Simulation summary

At the r2SCAN+D4 level, Gd-211 (BaCuGd2O5) shows an a of 12.253 Å, a cell length b of 5.709 Å and a lattice parameter c of 7.213 Å. When it is measured, a = 12.321, b = 5.724, c = 7.226 Å (diffraction, on the paper's own axes).

At the vdW-DF2 level, RhSb3 in Im-3, No. 204 shows an a of 9.710 Å. In the lab, RhSb3 (Im-3) shows a = 9.22 Å (skutterudite, X-ray diffraction).

According to optB86b-vdW, C6CrO6 in Pnma, No. 62 has an a of 11.488 Å, a cell length b of 10.885 Å and a lattice parameter c of 6.183 Å. When it is measured, a = 11.474, b = 10.894, c = 6.189 Å (11 K, diffraction, on the paper's own axes).

According to DFT-HSE06, cubic RuSe2 has an a of 5.931 Å. In the lab, it shows a = 5.93 Å (C2 (pyrite type), diffraction).